Simulation summary

At the rMS-RPBEl level, CdNi₂Sc₃ (space group #123) shows a mean atomic volume of 18.0 Å³ per atom.
At the SevenNet-0 (machine-learned potential) level, ordered In₀.₆Al₀.₄P₀.₈Sb₀.₂ (space group #44) shows a mean atomic volume of 25.8 Å³ per atom.
According to hybrid DFT (HSE06), CsHfLi₂RbSe₄ (space group #3) has a mean atomic volume of 31.6 Å³ per atom.
According to hybrid DFT (HSE06), ordered Mg₀.₅Zn₀.₅SiSb₁.₅P₀.₅ (space group #1) (+1.6% strain applied along the [001] axis) has a mean atomic volume of 26.5 Å³ per atom.
At the optB88-vdW level, Al₃BN₂P₂ (space group #115) (under 4 GPa pressure) shows a mean atomic volume of 13.0 Å³ per atom.
At the DFT (r2SCAN) level, CoGeV (space group #194) (-1.6% (0001) biaxial strain) shows a mean atomic volume of 12.0 Å³ per atom.
At the MS-B86bl level, AgLaZn₂ (space group #216) shows a mean atomic volume of 21.0 Å³ per atom.
According to PET-OMAD-S (machine-learned potential), PdV₈ (space group #139) (under 1.5 GPa pressure) has a mean atomic volume of 13.0 Å³ per atom.
According to PET-OMAD-S+D3(BJ) (machine-learned potential), GaInSe₃TeZn (space group #1) has a mean atomic volume of 25.5 Å³ per atom.
At the WC level, CdKO₄P (space group #82) shows a mean atomic volume of 17.9 Å³ per atom.
At the DFT-PBEsol level, ordered InP₀.₅Sb₀.₅ (space group #12) shows a mean atomic volume of 23.8 Å³ per atom.
According to DFT-PBEsol, GeTi₃ (space group #221) has a mean atomic volume of 15.5 Å³ per atom.
At the vdW-DF2 level, PS₃Zn (space group #148) shows a mean atomic volume of 22.0 Å³ per atom.
At the DFT-PBEsol level, lithium zinc nitride (LiZnN) (space group #216) (-0.5% strain applied along the [111] axis) shows a mean atomic volume of 9.5 Å³ per atom. Measurements on unstrained LiZnN (F-43m) find a volume of 9.67 Å³/atom (diffraction).
According to DFT (LDA), Al₇PSb₆ (space group #119) has a mean atomic volume of 27.4 Å³ per atom.
At the DFT (r2SCAN) level, Cu₄RhTi (space group #216) shows a mean atomic volume of 12.5 Å³ per atom.
According to DFT (r2SCAN), As₂GeScSiZr (space group #25) has a mean atomic volume of 18.7 Å³ per atom.
According to hybrid DFT (HSE06), CaRuO4 (space group I41/a) has a mean atomic volume of 13.1 Å³ per atom.
At the hybrid DFT (HSE06) level, I₂KTl (space group #160) shows a mean atomic volume of 45.7 Å³ per atom.
At the DFT-PBEsol level, AgGaHg₂S₃Se (space group #8) shows a mean atomic volume of 23.9 Å³ per atom.
At the DFT (r2SCAN) level, ordered Hf₁.₅Ti₀.₅Rh (space group #123) shows a mean atomic volume of 17.9 Å³ per atom.
According to DFT-PBEsol, PbSnSSe (space group R3m) has a mean atomic volume of 26.0 Å³ per atom.
According to hybrid DFT (HSE06), ZrV3C4 (space group Pmmm) has a mean atomic volume of 9.7 Å³ per atom.
At the rVV10 level, cinnabar-type mercury selenide (space group #154) shows a mean atomic volume of 27.6 Å³ per atom. As measured, HgSe (F-43m) has a volume of 28.07 Å³/atom (diffraction).
At the DFT-PBEsol level, AsO₄Sb (space group #88) shows a mean atomic volume of 12.1 Å³ per atom. When AsO4Sb (P21/m) is measured, the volume is 14.65 Å³/atom (diffraction).
According to DFT-PBEsol, MgNOSc (space group #51) has a mean atomic volume of 12.3 Å³ per atom.
At the r²SCAN+D3(BJ)-ATM level, BeMg₃Te₄ (space group #215) shows a mean atomic volume of 30.3 Å³ per atom.
According to PET-OMat-S (machine-learned potential), beta-MnNi has a mean atomic volume of 12.4 Å³ per atom. When MnNi (Pm-3m) is measured, the volume is 13.23 Å³/atom (diffraction).
At the DFT (r2SCAN) level, YSc3In2N6 (space group P3m1) (+1.5% biaxial strain in the (10-10) plane) shows a mean atomic volume of 12.6 Å³ per atom.
According to PET-MAD-S 1.6 (machine-learned potential), cubic magnesium hexafluorozirconate has a mean atomic volume of 15.9 Å³ per atom.
According to SCAN, ordered W₀.₅Mo₀.₅Rh (space group #123) has a mean atomic volume of 14.3 Å³ per atom.
According to r²SCAN+SOC, Al₂N₂RuTi₃ (space group #156) has a mean atomic volume of 13.1 Å³ per atom.